DFT results

Q: What does DFT-r2SCAN give for TlHgGd [P63/mmc]?
A: The calculated energy band gap is 0.0 eV.

Q: What does PBEsol0 give for ordered Zr0.25Ti0.75O2 [Cmmm]?
A: The calculated energy band gap is 4.1 eV.

Q: What does DFT-PBEsol give for CaCu2Si2 [I4/mmm]?
A: The calculated energy band gap is 0.0 eV.

Q: What does HSE06@PBE give for In2Ga2AlP5 [Cm]?
A: The calculated energy band gap is 2.1 eV.

Q: What does PBE0 give for Sn5O6 [P21/c] (+3.6% strain along [001], no Poisson relaxation)?
A: The calculated energy band gap is 3.2 eV.

Q: What does RPBE give for tetragonal perovskite NbKO3 (-1% uniaxial deformation along [100])?
A: The calculated energy band gap is 1.5 eV.

Q: What does DFT-PBEsol give for Na2KInF6 [Fm-3m]?
A: The calculated energy band gap is 4.5 eV.

Task: estimate the DFT-PBEsol result for ordered Mo0.5W0.5 [P4/mmm].
Answer: calculated energy band gap 0.0 eV

Q: What does DFT-HSE06 give for a 2D sheet of GeBiSbS4 (remark: doubtful: the step to a band edge, which was taken from another method's bands, may not hold here)?
A: The calculated energy band gap is 0.5 eV.

Task: estimate the HSE06@PBE result for fluorite CdF2 (ε_biax = +2.4% in the (111) plane, all other strains zero).
Answer: calculated energy band gap 4.8 eV
Measurements on unstrained CdF2 (Fm-3m) find a band gap of 7.8 eV (an indirect gap, at an unstated temperature).

Task: estimate the DFT-r2SCAN result for a 2D sheet of GaInSSe.
Answer: calculated energy band gap 1.8 eV

Task: estimate the HSE06@PBE result for 6H-ZnS [P63mc] (+1.6% biaxial strain in the (0001) plane, other dimensions held).
Answer: calculated energy band gap 3.2 eV
Experiment gives unstrained ZnS (6H, P63mc) a band gap of 3.84 eV.

Task: estimate the rSCAN result for CdPbO2 [P4mm].
Answer: calculated energy band gap 1.7 eV

Q: What does DFT (LDA) give for Na3PO4 [I-42m] (in the unit cell of Na3VO4)?
A: The calculated energy band gap is 3.5 eV.

Task: estimate the DFT-PBEsol result for Mo3WS2Se6 [Cm] (-4.5% (100) biaxial strain).
Answer: calculated energy band gap 0.9 eV

Q: What does DFT-PBEsol give for NiZr [R-3m] (7.5 GPa)?
A: The calculated energy band gap is 0.0 eV.
Experimentally, NiZr (CrB type, Cmcm) at ambient pressure has a band gap of 0 eV (a metal, no gap).

Task: estimate the GW (G₀W₀@LDA) result for Ga2InP3 [P3m1].
Answer: calculated energy band gap 1.7 eV

Task: estimate the PW91 result for LaScBr4Cl2 [Pm] (+1.5% uniaxial strain along [001]).
Answer: calculated energy band gap 2.4 eV

Task: estimate the GFN1-xTB (tight binding) result for willemite-II Si3N4 [I-43d] (+3% biaxial strain in the (111) plane, other dimensions held).
Answer: calculated energy band gap 4.3 eV
Experimentally, unstrained Si3N4 (amorphous) has a band gap of 5.0 eV (approximate value).

Q: What does DFT-PBE give for CrNiAs [P-62m] (+2.25% shear strain between [11-20] and [1-100])?
A: The calculated energy band gap is 0.0 eV.

Task: estimate the GW (G₀W₀@PBEsol) result for TaScO4 [P-4m2].
Answer: calculated energy band gap 4.0 eV

Task: estimate the PBE0 result for hexagonal CdTe (2 GPa).
Answer: calculated energy band gap 2.2 eV
In the lab, CdTe (P63mc) shows a band gap of 1.47 eV (film, UV-Vis absorption).

Q: What does DFT-PBEsol give for GaAlN2 [P3m1]?
A: The calculated energy band gap is 2.8 eV.

Q: What does HSE06@PBE give for AlB5P6 [Amm2]?
A: The calculated energy band gap is 0.9 eV.